Computed values

[r2SCAN, at 300 K with vibrations] beta-copper divanadate (C2/c): r2SCAN volume at 300 K including vibrational effects = 13.37 Å3/atom [measured: volume = 13.30 Å³/atom (diffraction)]
[r²SCAN] La2BaO2 (I4/mmm): ωp,mid/ωp,max (principal values) = 1, flat-surface solar absorptance = 64 %, light transmittance τv of a layer of thickness 200 nm under daylight illumination = 0.00 %, −Re(ε)/Im(ε) at a wavelength of 555 nm = 0.02, R(555 nm) = 29 %, reflectivity difference ΔR between polarisations at λ = 555 nm = 3 points